{"compound": "ILa2Ni2", "space_group": "C2/m", "method": "r²SCAN+rVV10", "formation energy [eV atom⁻¹]": -0.77}
{"compound": "Y2MgCo2", "space_group": "Immm", "method": "DFT (r2SCAN)", "bulk elastic modulus [GPa]": 64}
{"compound": "Ni2TiSn", "space_group": "Fm-3m", "method": "DFT (r2SCAN)", "volume per atom [Å³/atom]": 13.9, "observed": "volume = 14.11 Å³/atom (diffraction)"}
{"compound": "CaMg12", "space_group": "I4/mmm", "method": "r²SCAN+rVV10", "bulk elastic modulus [GPa]": 37}
{"compound": "ferroelectric LiNbO3", "space_group": "R3c", "system": "(11-20) surface", "method": "band alignment in G0W0 (on r²SCAN's bands)", "G₀W₀ ionisation potential (IP) [eV]": 9.38, "one-shot GW electron affinity at the most stable facet [eV]": 3.99, "observed": "LiNbO3 (R3c): electron affinity = 1.5 eV"}
{"compound": "α-Zn3P2", "space_group": "P42/nmc", "method": "r²SCAN+rVV10", "elongation of the Wulff shape": 1, "degree of flatness of the equilibrium particle shape": 1.02, "dominant facet family's share of the equilibrium crystal shape (ECS) area [%]": 97, "weighted surface energy of the Wulff shape [J/m^2]": 0.59, "formation energy at a particle size of 5 nm [eV atom⁻¹]": -0.164, "sphericity of the Wulff shape": 0.86}
{"compound": "Ag2PtY3", "space_group": "P-3m1", "method": "DFT (r2SCAN)", "formation energy [eV atom⁻¹]": -0.66}
{"compound": "(11-1)-oriented Ba3Ca2N6Si2 surface", "space_group": "C2/c", "method": "DFT (r2SCAN)", "surface energy σ [J/m^2]": 0.76}
{"compound": "Ge2MnNi3", "space_group": "P6_3/mmc", "method": "DFT (r2SCAN)", "volume per atom [Å³/atom]": 12.4}
{"compound": "HfSb2 (hafnium diantimonide)", "space_group": "C2/m", "method": "DFT (r2SCAN)", "ρ [g/cm^3]": 9.33, "energy above the lowest-energy combination of other phases [meV per atom]": 46, "cohesive energy [eV atom⁻¹]": 4.24, "density of states at the Fermi level [per eV per atom]": 0.58}
{"compound": "HTi16", "space_group": "P-3m1", "system": "spin-unpolarized", "method": "DFT (r2SCAN)", "volume per atom [Å³/atom]": 16.4}
{"compound": "Sc3Se2Si", "space_group": "C2/c", "method": "DFT (r2SCAN)", "ρ [g/cm^3]": 4.33, "energy above the lowest-energy combination of other phases [meV per atom]": -4, "cohesive energy [eV atom⁻¹]": 5.18, "density of states at the Fermi level [per eV per atom]": 0.32}
{"compound": "(210)-oriented GeSiV6 surface", "space_group": "Pm-3", "method": "DFT (r2SCAN)", "surface energy σ [J/m^2]": 2.52}
{"compound": "MoGe2 (molybdenum digermanide)", "space_group": "P6_222", "system": "(22-43) surface plane", "method": "DFT (r2SCAN)", "WF [eV]": 4.48}
{"compound": "SSb2", "space_group": "P2_1/m", "method": "r²SCAN+D4", "volume per atom [Å³/atom]": 32.3}
{"compound": "CClLaN2", "space_group": "P2_1/m", "method": "r²SCAN+rVV10", "bulk elastic modulus [GPa]": 86}